BiRuO3 (R3m, rhombohedral) / PBEsol / DOS near EF (about ±0.2 eV) 0.599 states/eV per atom
GeBi2Te4 (I-4m2, tetragonal) / PBE (remark: doubtful: it includes the strain energy of another functional's geometry) / E_form -0.05 eV/atom; vs measured: GeBi2Te4 (R-3m): formation enthalpy = -114 kJ/mol
CdCuO2 (R3m, rhombohedral) / MACE-MPA-0 (machine-learned potential) / C44 11.51 GPa / Voigt-Reuss-Hill Poisson ratio ν_VRH 0.415 / aggregate compressional wave velocity VP 4.516 km/s / S-wave velocity of the polycrystalline material 1.720 km/s / Debye temperature from elastic constants 239.7 K
ordered GaTe0.25Se0.75 (P2/m, monoclinic), (001)-plane biaxial strain: +4.5% / r2SCAN+D3(BJ) / lattice constant a 6.921 angstrom / b 4.017 angstrom / c-axis length 15.95 angstrom / calculated density 4.819 g/cm³ / ⟨dNN⟩ 2.495 angstrom / minimum first-shell distance around Te 2.662 angstrom
Ga2AlPAs2 (Imm2, orthorhombic), (001)-plane biaxial strain: +1% / mBJ / directionally averaged hole effective mass (harmonic mean) 0.248 m0
ordered PbSe0.25S0.25Te0.5 (P4/mmm, tetragonal) / PET-OMat-S (machine-learned potential) / V/N 32.2 A^3/atom
MgCo3Ni3Sn6 (Cmm2, orthorhombic), +1.6% biaxial strain parallel to (001), zero out-of-plane strain / PBEsol / magnetic moment 0.09 μ_B/atom
KZnBi (P4/nmm, tetragonal) / LDA (remark: without LO-TO splitting) / highest phonon wavenumber at q = 0 (without LO–TO splitting) 173 cm⁻¹
SnGeO4 (Pnc2), -1.5% biaxial strain in the (001) plane / PBEsol / electron effective mass m* 0.20 m0
TiMo (Pm-3m, cubic) / SevenNet-0 (machine-learned potential) / E_form -0.37 eV/atom
B2 AlRu (Pm-3m), -2% uniaxial strain along [111] / PBEsol / DOS near EF (about ±0.2 eV) 0.760 states/eV per atom / mean Fermi velocity ⟨vF⟩ 5.750 10⁵ m/s / strain energy per atom 6.197 meV atom⁻¹ / uniaxial stress (+ tensile, − compressive) -7.609 GPa
GST-124 (R-3m, rhombohedral), -1% strain applied along the [1-100] axis / PBEsol / mean ε_trans 0.360 %
HfTi2W3N6 (P3m1, trigonal) / PBEsol / DOS near EF (about ±0.4 eV) 0.371 states/eV per atom
ZnGaPS (R3m), -1.5% biaxial strain in the (0001) plane / LDA / V/N 18.9 A^3/atom
InGaAl8As10 (Cm), -1% biaxial strain in the (100) plane / PBE / electron effective mass m* 0.09 m0
ordered Sn0.2Si0.8C (P3m1, trigonal), strained +3.38% in shear between [1-100] and [11-20] / GW (G0W0 from PBE) / theoretical electronic band gap 1.26 eV
Mn3Co6Ga2Sn (P-3m1, trigonal), -3.6% strain applied along the [0001] axis / PBE / DOS near EF (about ±0.4 eV) 0.502 states/eV per atom / highest spin magnetic moment among all atomic sites 2.748 Bohr magnetons
VSn2S6 (P-3m1, trigonal) / HSE06 / magnetic moment 0.11 μ_B/atom
Sb2SSeI2 (Pmn21) / MACE-MPA-0+D3(BJ) (machine-learned potential) / Hill-averaged shear modulus GH 10.60 GPa / isotropic Young's modulus in the Voigt–Reuss–Hill (VRH) scheme 27.51 GPa / Voigt-Reuss-Hill Poisson ratio ν_VRH 0.297
CdSnO2 (P4/nmm), at 4.5 GPa / r2SCAN / lattice constant a 4.041 angstrom / c-axis length 9.102 angstrom / calculated density 5.879 g/cm³ / ⟨dNN⟩ 2.213 angstrom / minimum first-shell distance around Sn 2.262 angstrom / largest Sn–ligand distance in the first coordination shell 2.262 angstrom
Cs2KNi2F9 (P6_3/mmc, hexagonal) / r2SCAN / highest spin magnetic moment among all atomic sites 2.170 Bohr magnetons
L12 TiCo3 (Pm-3m), -3% biaxial strain in the (110) plane, other dimensions held / PBEsol (remark: doubtful) / magnetic moment 0.05 μ_B/atom
CaMg2As2 (P-3m1, trigonal) / PBEsol / V/N 22.9 A^3/atom; vs measured: volume = 23.26 Å³/atom (diffraction)
rock-salt lead monotelluride (Fm-3m, cubic) / PET-MAD-S 1.6 (machine-learned potential) (remark: without LO-TO splitting) / highest phonon wavenumber at q = 0 (without LO–TO splitting) 35 cm⁻¹; vs measured: highest zone-centre phonon = 31.7 cm⁻¹ (a transverse optical mode, at 300 K)
ordered W0.5Mo0.5Se2, two-dimensional structure, in-plane uniaxial ε = +2.25%, ⊥ shortest lattice translation / Stillinger-Weber (force field) / strain energy per atom 5.531 meV atom⁻¹ / σ2D (uniaxial, tensile positive) 2.491 N/m
ordered Sn0.75Si0.25 (P3m1, trigonal) / PET-OMat-S (machine-learned potential) (remark: without LO-TO splitting) / highest phonon wavenumber at q = 0 (without LO–TO splitting) 310 cm⁻¹
RuCoSi2 (P4/mmm, tetragonal), (001)-plane biaxial strain: -1.5% / SevenNet-l3i5 (machine-learned potential) / V/N 12.0 A^3/atom
LaYSc2O6 (Pm, monoclinic) / PBE (remark: doubtful) / directionally averaged hole effective mass (harmonic mean) 2.353 m0
IrRhCo2 (R-3m, rhombohedral), strained +0.75% in shear between [0001] and [1-100] / PBE / DOS near EF (about ±0.2 eV) 1.440 states/eV per atom / mean Fermi velocity ⟨vF⟩ 3.511 10⁵ m/s / spin polarization near the Fermi level -13.56 % / highest spin magnetic moment among all atomic sites 1.570 Bohr magnetons
CdMnSe2 (Pm, monoclinic), (100)-plane biaxial strain: +3% / PET-OMat-S (machine-learned potential) / strain energy per atom 11.58 meV atom⁻¹ / mean in-plane stress σ∥ (positive = tensile) 2.218 GPa
K3PCl6 (Fm-3m) / PBEsol / V/N 29.4 A^3/atom
Hf2ZrTiO8 (C222) / PBE (remark: doubtful) / directionally averaged hole effective mass (harmonic mean) 2.998 m0